When ClI (space group P21/c) is calculated with r²SCAN+D3(BJ), the density of states within about 0.2 eV of the Fermi level is 0.515 states/eV per atom.
We ran DFT-LDA on Sr3NbFe2S9 (space group P-3m1) and found that its net moment is 0.45 μB per atom.
We ran HSE on SnGe2SSe2 (space group Imm2) (remark: doubtful: it includes the strain energy of another functional's geometry) and found that its energy of formation is -0.21 eV per atom.
We ran HSE on IrPt2AgO6 (space group R3) and found that its theoretical band gap is 0.66 eV.
When Fe2PtAl3 (space group P4/mmm) (uniaxial strain ε = +2% along [100]) is calculated with SOGGA, the net moment is 0.09 μB per atom.
We ran Stillinger-Weber (force field) on Cd2Zn5S7 (space group R3m) and found that its bulk modulus is 82 GPa.
We ran PET-OMat-S (machine-learned potential) on HfAl8 (space group I4/mmm) and found that its energy of formation is -0.09 eV per atom.
When Zr2Pt2Se5Te3 (space group Pm) is calculated with rev-vdW-DF2, the volume is 24.6 Å³ per atom.
We ran r²SCAN+D3(BJ) on InAl3Te4 (space group P63mc) and found that its lattice constant a is 4.130 Å, its lattice constant c is 35.01 Å, its density is 4.536 g/cm³ and its mean distance to the nearest neighbour is 2.659 Å.
We ran rigid-ion Morse (force field) on MgAl2GeO6 (space group R3) and found that its bulk modulus is 229 GPa.
When InGa3As3Sb (space group R3m) is calculated with WC, the density of states within about 0.2 eV of the Fermi level is 0.077 states/eV per atom.
We ran SevenNet-l3i5 (machine-learned potential) on PbIrF6 (space group R-3) (remark: doubtful: it relaxed to a cell whose proportions differ from the given one's by over 8%; without LO-TO splitting) and found that its top optical phonon is 600 cm⁻¹.
When MoPt12 (space group Im-3) is calculated with r²SCAN, the density is 19.66 g/cm³, the mean distance to the nearest neighbour is 2.668 Å, the lattice constant a is 7.439 Å and the mean distance from the Pt site to its 11 nearest neighbours is 2.777 Å.
When LiBaPb3B3N6 (space group R-3m) is calculated with PET-MAD-S 1.6 (machine-learned potential), the lowest optical phonon at the zone centre (negative if imaginary) is -192.9 cm⁻¹.
We ran GGA-PBEsol on Mn2N (space group Pbcn) (antiferromagnetic order between adjacent (100) planes) and found that its net moment is 0.00 μB per atom.
When InAl2 (space group P-3m1) (ε_biax = -3% in the (0001) plane) is calculated with WC, the density of states within about 0.2 eV of the Fermi level is 0.402 states/eV per atom, the mean Fermi velocity is 12.95 10⁵ m/s, the energy relative to the unstrained cell is 15.04 meV/atom and the mean in-plane stress, positive in tension is -4.125 GPa.
We ran HSE on BiSbTe2O7 (space group C2/c) and found that its theoretical band gap is 3.38 eV.
We ran v2-sregTM on Co2Ga2Se5 (space group P-3m1) and found that its spin polarisation near the Fermi level is 98.48 % and its largest spin moment on one atom is 1.138 μB.
When TiZr2S5Se (space group Cm) ((001) in-plane biaxial strain of -2.25%, no out-of-plane cell relaxation) is calculated with HSE06+D3(BJ), the theoretical band gap is 0.97 eV.
We ran MACE-MPA-0 (machine-learned potential) on Mn5Ga (space group Cmmm) (ε_biax = +1% in the (001) plane) (remark: doubtful: it relaxed to a cell whose proportions differ from the given one's by over 8%) and found that its volume is 12.0 Å³ per atom.
We ran PET-OMat-S (machine-learned potential) on Mn3Ni5 (space group Cmmm) (remark: without LO-TO splitting) and found that its top optical phonon is 288 cm⁻¹.
We ran HSE on Ba3SrPb2O8 (space group Amm2) (with the lattice vectors of Ba3SrSn2O8) and found that its theoretical smallest direct gap is 2.626 eV.
We ran GGA-PBEsol on cubic perovskite BaBiO3 and found that its volume is 16.5 Å³ per atom. As measured, BaBiO3 (C2/m) has a volume of 16.42 Å³/atom (diffraction).
When La3TiAl2O9 (space group P-3m1) (ε_biax = +3% in the (11-20) plane) is calculated with GGA-PBEsol, the density of states within about 0.4 eV of the Fermi level is 0.301 states/eV per atom, the spin polarisation near the Fermi level is 45.31 %, the largest spin moment on one atom is 0.571 μB, the energy relative to the unstrained cell is 18.74 meV/atom and the mean in-plane stress, positive in tension is 9.379 GPa.
When Bi5GeS5 (space group C2/m) is calculated with r²SCAN, the mean distance from the Ge site to its 6 nearest neighbours is 2.883 Å.
We ran PBEsol+SOC on Ti7InN2 (space group Fm-3m) and found that its density of states within about 0.2 eV of the Fermi level is 1.072 states/eV per atom.
We ran r²SCAN on ε-Ti2N (space group P42/mnm) (+1.5% shear strain between [110] and [001]) and found that its mean distance to the nearest neighbour is 2.066 Å, its shortest distance from N to its first shell of neighbours is 2.060 Å and its longest distance from N to its first shell of neighbours is 2.084 Å.
We ran GGA-PBEsol on AuZn2Pd (space group P4/mmm) and found that its density of states within about 0.2 eV of the Fermi level is 0.313 states/eV per atom, its mean Fermi velocity is 10.06 10⁵ m/s, its shear modulus (Hill average) is 23.30 GPa, its Young's modulus (Hill average) is 66.55 GPa, its elastic constant C11 is 157.4 GPa and its elastic constant C12 is 155.8 GPa.
When Ti3Co4Pt (space group R-3m) is calculated with PET-OMat-S (machine-learned potential) (remark: without LO-TO splitting), the top optical phonon is 310 cm⁻¹.
We ran rMS-RPBEl on RbKMg2BiSb (space group Amm2) (remark: doubtful: it includes the strain energy of another functional's geometry) and found that its energy of formation is -0.50 eV per atom.
We ran r²SCAN on Sc3Ga (space group Pm-3m) and found that its bulk modulus is 66 GPa.
We ran SevenNet-0 (machine-learned potential) on TaNbSi3C5 (space group P3m1) and found that its volume is 11.9 Å³ per atom.